SCAN gives the orthorhombic SnTiO₄(100) surface (Cmmm) (film 10.0 angstroms in thickness) an electron affinity of 6.52 eV.
LDA gives the orthorhombic CuCoCr(010) surface (Imm2) (film 8.7 angstroms in thickness) (remark: doubtful: it includes the strain energy of another functional's geometry) a surface energy of 3.35 J/m².
PBEsol predicts that cubic SnPtCdLi (F-43m) has a density of states within about 0.2 eV of the Fermi level of 0.250 states/eV per atom and a mean Fermi velocity of 10.26 10⁵ m/s.
PW91 predicts that the (0001) surface of C40 NbSi2 (P6222) (10.9 Å film) has a density of states within about 0.2 eV of the Fermi level of 0.759 states/eV per atom.
PBEsol gives Co-site Fe in orthorhombic CoLi₂Cl₄ (Cmmm) (1 in every 4 substituted) (remark: doubtful: the moment doesn't fit the electron count, so bands are partly filled on this k-mesh) a calculated widest gap near the Fermi level of 0.510 eV and a calculated gap between filled and empty levels of 0.000 eV.
PBEsol gives the trigonal Pb₃SeTe₂(10-10) surface (P-3m1) (film 15.5 angstroms in thickness) an electron affinity of 4.04 eV.
PBEsol predicts that the α-quartz SiO₂(0001) surface (P3₂21) (film 7.3 angstroms in thickness) has a surface energy of 2.37 J/m². In the lab, SiO2 (quartz, P3121) shows a mean surface energy of 0.78 J/m² (powder).
LDA gives the (11-20) surface of MgCdZn3S5 (R3m) (5.8 Å film) a surface energy of 0.62 J/m².
PBE gives the rock-salt HfC(001) surface (film 20.9 angstroms in thickness) a work function of 4.08 eV. As measured, HfC (Fm-3m) has a work function of 3.4 eV.
PET-OMat-S (machine-learned potential) predicts that a neutral Te vacancy (site 5 of 5) in Mo4S2SeTe5 (Pm) (24-atom cell, from the pure elements) (remark: doubtful: it includes the strain energy of another functional's geometry) has a defect formation energy of 2.47 eV.
PBEsol predicts that C-site Al (site 2 of 2) in monoclinic SnC₃O₈ (C2) (1 in every 6 substituted) has a calculated widest gap near the Fermi level of 2.472 eV and a calculated gap between filled and empty levels of 0.000 eV.
PBE gives C40 VSi₂ (P6₄22) a density of states within about 0.2 eV of the Fermi level of 0.587 states/eV per atom.
WC predicts that O-site Br (next to 2 Ta and 1 W) in orthorhombic WTaO₄ (Cmmm) (12.5% Br-doped) has a density of states within about 0.4 eV of the Fermi level of 0.360 states/eV per atom.
optB88-vdW gives the rhombohedral LuKF₄(11-20) surface (R-3m) (film 3.9 angstroms in thickness) an electron affinity of 1.57 eV.
LDA gives a Fe substitutional in fcc Ru (1 in every 27 substituted) (remark: doubtful: it includes the strain energy of another functional's geometry) a substitution energy of 0.21 eV.
PBE predicts that monoclinic Al₂GaLi₃O₆ (C2/m) has a volume of 8.7 Å³ per atom.
MACE-MPA-0 (machine-learned potential) predicts that monoclinic Zn₃CdMg₂O₆ (Pm) has an energy of formation of -1.82 eV per atom.
LAK gives alpha-PbO2-type SnO₂ a calculated smallest direct gap of 2.338 eV. In the lab, SnO2 (Pbcn) shows a band gap of 3.74 eV (film, optical transmission).
HSE06 gives the monoclinic VNbO₅(010) surface (Cm) (film 9.3 angstroms in thickness) an ionization potential of 7.71 eV.
MEAM (force field) predicts that monoclinic Al₄Ni₃ (C2/m) (remark: doubtful: it relaxed to a cell whose proportions differ from the given one's by over 8%) has a volume of 14.0 Å³ per atom.
optB86b-vdW gives a neutral H interstitial in WMoSe4 (P-6m2) (24-atom cell, from the pure elements) (remark: doubtful: it includes the strain energy of another functional's geometry) a defect formation energy of 1.10 eV.
PET-OMat-S (machine-learned potential) gives monoclinic NiPd₂PtSiGe₃ (Pm) a shear modulus (Hill average) of 47.11 GPa, a Young's modulus (Hill average) of 126.2 GPa, a highest zone-centre vibration of the computed cell of 379.9 cm⁻¹ and an energy of mixing from PtPd2NiGe4 and PtPd2NiSi4 in the Pm structure of 6.322 meV/atom.
PBEsol gives the tetragonal TaScO₄(110) surface (I4₁md) (film 9.5 angstroms in thickness) a mean distance to the nearest neighbour of 1.922 Å, a distance between the film's outermost nuclei of 9.131 Å and a shortest distance between two atoms of 1.840 Å.
LDA gives monoclinic NiIrRuPdSi₈ (P2/m) (remark: doubtful: it includes the strain energy of another functional's geometry) an energy of formation of -0.42 eV per atom.
PBEsol predicts that Hf substituting for Ti in TiMn2 (P63/mmc) (25% Hf) has a density of states within about 0.4 eV of the Fermi level of 1.298 states/eV per atom.
LDA predicts that N-site C (site 1 of 5) in rhombohedral ordered Hf₀.₂Zr₀.₆Ti₀.₂N (R3m) (6.67% C-doped) has a density of states within about 0.4 eV of the Fermi level of 0.328 states/eV per atom.
r²SCAN+rVV10 gives the rutile HfO₂(110) surface (P4₂/mnm) (film 13.8 angstroms in thickness) an electron affinity of 3.45 eV. In experiments on HfO2 (phase not stated), the electron affinity is 2.7 eV.
HSE06@PBE predicts that the trigonal Al₂GaPAs₂(11-20) surface (P3m1) (film 5.9 angstroms in thickness) has an ionization potential of 5.76 eV.
LDA gives Ni-site Zn in orthorhombic NiSi (Pmmn) (1 in every 16 substituted) (remark: doubtful: it includes the strain energy of another functional's geometry) a substitution energy of 2.44 eV.
HSE06 gives the tetragonal PbSnS₂(110) surface (P4/mmm) (film 11.8 angstroms in thickness) a calculated band gap of 1.54 eV. In experiments on bulk PbSnS2 (Pnma), the optical gap is 1.05 eV.
PBE predicts that the pyrite-type ZnSe₂(110) surface (film 4.5 angstroms in thickness) has an ionization potential of 5.33 eV.
RPBE gives TiRu2IrO8 (P2/m) a calculated band gap of 0.00 eV.